Calculated properties

We ran CAM-B3LYP on Ag1 La1 O4 Ti1 in P4/nmm, tetragonal and found that its calculated smallest direct gap is 5.860 eV. We ran evGW0@r²SCAN on Be2 Li1 Na1 Sb2 in P-3m1, trigonal and found that its calculated band gap is 1.59 eV. We ran r2SCAN meta-GGA on O4 W2 Zn1 in Fd-3m, cubic (-2.25% (111) biaxial strain, out-of-plane dimension fixed) (remark: without LO-TO splitting) and found that its highest zone-center phonon is 820 cm-1. When Mg3Zn2STe4 in Cm (on the lattice of Cd3Zn2STe4) is calculated with GW (G0W0 from r²SCAN), the calculated band gap is 2.96 eV. We ran DFT (PBEsol) on LuAgSe2 in P2/m and found that its lowest optical phonon at the zone centre (negative if imaginary) is 40.02 cm⁻¹. When NiGe (nickel monogermanide) in P2₁3, cubic is calculated with r2SCAN meta-GGA, the longitudinal speed of sound in a polycrystal is 4.896 km/s, the transverse speed of sound in a polycrystal is 2.191 km/s and the elastic Debye temperature is 315.0 K. When MgV₂O₆ (magnesium metavanadate) in C2/m, monoclinic (biaxially strained by -1.6% in the (001) plane) is calculated with r2SCAN meta-GGA (remark: doubtful: this method may have relaxed the cell to another structure than the given one), the calculated smallest direct gap is 3.179 eV. We ran optB88-vdW on C1 N1 in Pnnm, orthorhombic and found that its calculated smallest direct gap is 4.538 eV. When Al3 Au1 Sr1 in I4mm, tetragonal is calculated with DFT-LDA, the formation energy is -0.55 eV/atom. When Cl6 Li1 Rb2 Sb1 in Fm-3m, cubic (in the Rb₂LiAlCl₆ lattice) is calculated with HSE06 hybrid DFT, the calculated band gap is 3.66 eV. When Br1 F3 Pd1 Rb2 in Amm2, orthorhombic is calculated with HSE06 hybrid DFT, the calculated smallest direct gap is 2.988 eV. We ran PET-MAD-S 1.6 (machine-learned potential) on K3 Lu3 S4 Se2 in C2/m, monoclinic and found that its bulk modulus is 44 GPa. When Ni4 Sn1 Y1 in Cmmm, orthorhombic is calculated with DFT (PBEsol), the lowest optical phonon at the zone centre (negative if imaginary) is 84.67 cm⁻¹. We ran BLYP on Mo2 Ti1 in Fd-3m, cubic (remark: without LO-TO splitting) and found that its highest zone-center phonon is 341 cm-1. When Ga1 In1 N2 in R3m, rhombohedral is calculated with GFN1-xTB (tight binding) (remark: without LO-TO splitting), the highest zone-center phonon is 491 cm-1. When C1 Nb2 Zn1 in P6₃/mmc, hexagonal is calculated with HSE06 hybrid DFT (remark: without LO-TO splitting), the highest zone-center phonon is 677 cm-1. When Sc4Au3In in R-3m (at 3 GPa) is calculated with MACE-MPA-0 (machine-learned potential), the volume is 19.9 Å³/atom. When TiRh2Al3 in P4/mmm is calculated with DFT (PBEsol), the volume is 14.1 Å³/atom. Experiment gives unstrained SiO2 (P3221) a volume of 12.57 Å³/atom (diffraction). We ran BEEF-vdW on β-cristobalite SiO2 in I-42d (+1.6% biaxial strain in the (001) plane) and found that its volume is 15.5 Å³/atom. We ran HSE06+D3 on S4 Sn1 Te1 in C2/m, monoclinic and found that its mean distance from the Sn site to its 6 nearest neighbours is 2.567 Å. When Mo6 Nb1 in R-3m, rhombohedral is calculated with LDA (VWN), the density of states within about 0.2 eV of the Fermi level is 0.532 states/eV per atom. When Mg1 Pb3 Sn2 Te6 in P3m1, trigonal is calculated with PET-OMAD-S (machine-learned potential), the formation energy is -0.41 eV/atom. We ran B3PW91 on Sc2GeSb2Te7 in P-3m1 (+2% biaxial strain in the (0001) plane) and found that its calculated smallest direct gap is 1.373 eV. When Au2 Cd1 Sc1 in Fm-3m, cubic is calculated with r²SCAN+SOC, the density of states within about 0.2 eV of the Fermi level is 0.466 states/eV per atom.